* CdInGaO4 [Cm]: HSE06 calculated largest spacing between adjacent energy levels near the Fermi level 2.029 eV, calculated HOMO-LUMO energy gap ΔEHL 2.029 eV
* GaNbO4 [P2/c], Mo substituting for Nb, 1 in 8: HSE06 calculated largest spacing between adjacent energy levels near the Fermi level 2.242 eV, calculated HOMO-LUMO energy gap ΔEHL 1.925 eV, total spin moment per cell 1 μ_B, largest local magnetic moment (spin contribution) 0.568 μ_B
* CsVN2 [Fd-3m]: HSE06 calculated largest spacing between adjacent energy levels near the Fermi level 1.251 eV, calculated HOMO-LUMO energy gap ΔEHL 1.251 eV
* orthorhombic MgCu2SiSe4 [Pmn2_1]: RS-DDH+SOC calculated largest spacing between adjacent energy levels near the Fermi level 2.070 eV, calculated HOMO-LUMO energy gap ΔEHL 2.070 eV
* monoclinic In5Ga3Se8 [Pm], neutral Se vacancy (site 8 of 8), 32-atom cell: HSE06+D3(BJ) calculated largest spacing between adjacent energy levels near the Fermi level 0.910 eV, calculated HOMO-LUMO energy gap ΔEHL 0.910 eV
* cubic Cs2LuAgCl6 [Fm-3m], neutral Cs vacancy, 40-atom cell: optB88-vdW calculated largest spacing between adjacent energy levels near the Fermi level 3.806 eV, calculated HOMO-LUMO energy gap ΔEHL 0.000 eV
* monoclinic Ge2SSe3 [Cm], substitutional As on the Se site (site 3 of 3), 16.7% As: DD-RSH-CAM calculated largest spacing between adjacent energy levels near the Fermi level 1.791 eV, calculated HOMO-LUMO energy gap ΔEHL 1.791 eV, total spin moment per cell 1 μ_B, largest local magnetic moment (spin contribution) 0.452 μ_B
* monoclinic MgBeCd2Te4 [Cm], neutral Be vacancy, 48-atom cell: LDA calculated largest spacing between adjacent energy levels near the Fermi level 1.135 eV, calculated HOMO-LUMO energy gap ΔEHL 0.000 eV
* orthorhombic InAsO4 (indium arsenate) [Cmcm], substitutional Pb on the In site, 1 in 8: HSE12s (remark: doubtful) calculated largest spacing between adjacent energy levels near the Fermi level 1.533 eV
* hexagonal Ni2Mo3O8 [P6_3mc]: HSE06 calculated largest spacing between adjacent energy levels near the Fermi level 2.843 eV, calculated HOMO-LUMO energy gap ΔEHL 2.843 eV, largest local magnetic moment (spin contribution) 1.746 μ_B [measured: band gap = 1.7 eV (polar hexagonal A2Mo3O8 (kamiokite type), single crystal, optical transmittance), ordered moment = 1.1 μB (hexagonal, polar honeycomb M2Mo3O8 type, single crystal, for Ni, 2 K, single-crystal neutron diffraction)]
* CdAl4P4Se [R3m], neutral P vacancy (site 2 of 4), 40-atom cell: HSE06 (remark: doubtful) calculated largest spacing between adjacent energy levels near the Fermi level 0.831 eV, total spin moment per cell 0.500 μ_B, largest local magnetic moment (spin contribution) 0.051 μ_B
* cubic CoPSe (cobalt phosphoselenide) [P2_13], neutral Co-on-Se antisite, 48-atom cell: HSE06 (remark: doubtful) calculated largest spacing between adjacent energy levels near the Fermi level 0.623 eV, calculated HOMO-LUMO energy gap ΔEHL 0.000 eV, total spin moment per cell 1 μ_B, largest local magnetic moment (spin contribution) 2.091 μ_B
* monoclinic Rb2MoO2S2 [C2/c], substitutional W on the Mo site, 1 in 4: HSE06 calculated largest spacing between adjacent energy levels near the Fermi level 3.292 eV, calculated HOMO-LUMO energy gap ΔEHL 3.292 eV
* trigonal Sr3HfGe2O9 [P-3m1], substitutional Bi on the Ge site, 1 in 6: HSE06 calculated largest spacing between adjacent energy levels near the Fermi level 2.325 eV, calculated HOMO-LUMO energy gap ΔEHL 0.648 eV, total spin moment per cell 1 μ_B, largest local magnetic moment (spin contribution) 0.181 μ_B
* orthorhombic Mg2TiO4 (magnesium orthotitanate) [Pbam], neutral Mg-on-Ti antisite, 28-atom cell: HSE06 calculated largest spacing between adjacent energy levels near the Fermi level 3.384 eV, calculated HOMO-LUMO energy gap ΔEHL 0.028 eV, total spin moment per cell 2 μ_B, largest local magnetic moment (spin contribution) 0.362 μ_B
* monoclinic Cd4HgS4Se [Cm]: HSE06 calculated largest spacing between adjacent energy levels near the Fermi level 1.342 eV, calculated HOMO-LUMO energy gap ΔEHL 1.342 eV
* orthorhombic SnGe2SiO8 [Cmmm]: AM05 calculated largest spacing between adjacent energy levels near the Fermi level 1.726 eV, calculated HOMO-LUMO energy gap ΔEHL 1.726 eV
* Rb2GeAs2 [Ibam], S substituting for As, 1 in 12: GW (G₀W₀@r2SCAN) calculated largest spacing between adjacent energy levels near the Fermi level 1.126 eV, calculated HOMO-LUMO energy gap ΔEHL 1.126 eV
* Cs2Rb2OBr2 [I4/mmm], S substituting for O, 1 in 5: HSE06 calculated largest spacing between adjacent energy levels near the Fermi level 2.074 eV, calculated HOMO-LUMO energy gap ΔEHL 2.074 eV
* TiSn3S8 [P3m1]: r2SCAN+D3(BJ) calculated largest spacing between adjacent energy levels near the Fermi level 0.802 eV, calculated HOMO-LUMO energy gap ΔEHL 0.802 eV
* orthorhombic Cu3TaSe2Te2 [Cmm2]: B1WC calculated largest spacing between adjacent energy levels near the Fermi level 2.031 eV, calculated HOMO-LUMO energy gap ΔEHL 2.031 eV
* titanite-type CaGe2O5 [C2/c], substitutional Mg on the Ge site (4-fold site), 12.5% Mg: HSE06 (remark: doubtful) calculated largest spacing between adjacent energy levels near the Fermi level 2.317 eV
* WMo3S3Se5 [Pm], Sb substituting for Se (site 4 of 5), 1 in 10: r2SCAN+D3(BJ)-ATM (remark: doubtful: the moment doesn't fit the electron count, so bands are partly filled on this k-mesh) calculated largest spacing between adjacent energy levels near the Fermi level 0.816 eV, calculated HOMO-LUMO energy gap ΔEHL 0.000 eV
* rhombohedral YCd2SbO6 [R3], substitutional P on the Sb site, 1 in 4: HSE06 calculated largest spacing between adjacent energy levels near the Fermi level 3.346 eV, calculated HOMO-LUMO energy gap ΔEHL 3.346 eV
* rhombohedral Bi6TeO12 [R-3], substitutional Sb on the Bi site, 1 in 12: HSE06 calculated largest spacing between adjacent energy levels near the Fermi level 3.662 eV, calculated HOMO-LUMO energy gap ΔEHL 3.662 eV
* monoclinic MgZn5S5Se [Pm], neutral S vacancy (site 5 of 5), 24-atom cell: r2SCAN calculated largest spacing between adjacent energy levels near the Fermi level 2.092 eV, calculated HOMO-LUMO energy gap ΔEHL 2.092 eV
* orthorhombic La4HfZrO10 [Amm2], neutral Hf self-interstitial, 48-atom cell: r2SCAN+D3(BJ) calculated largest spacing between adjacent energy levels near the Fermi level 3.238 eV, calculated HOMO-LUMO energy gap ΔEHL 0.428 eV
* monoclinic Cd3Zn2SSe4 [Cm]: r2SCAN calculated largest spacing between adjacent energy levels near the Fermi level 1.161 eV, calculated HOMO-LUMO energy gap ΔEHL 1.161 eV
* rhombohedral LaGaO3 [R-3c]: HSE06 calculated largest spacing between adjacent energy levels near the Fermi level 5.505 eV, calculated HOMO-LUMO energy gap ΔEHL 5.505 eV [measured: LaGaO3 (orthorhombic perovskite, Pnma): band gap = 4.4 eV]
* tetragonal silver indium sulfide, substitutional Cd on the In site, 1 in 8: r2SCAN calculated largest spacing between adjacent energy levels near the Fermi level 0.860 eV, calculated HOMO-LUMO energy gap ΔEHL 0.000 eV [measured: undoped AgInS2 (chalcopyrite, I-42d): band gap = 1.9 eV (direct, at unspecified low temperature, electroreflectance)]
* monoclinic NbOCl2Br [C2], substitutional S on the Br site, 1 in 6: DD-r2SCANH (remark: doubtful) calculated largest spacing between adjacent energy levels near the Fermi level 2.851 eV
* triclinic HgAl2SeTe3 [P1], neutral Al vacancy (site 1 of 2), 35-atom cell: HSE06 (remark: doubtful) calculated largest spacing between adjacent energy levels near the Fermi level 0.950 eV, calculated HOMO-LUMO energy gap ΔEHL 0.950 eV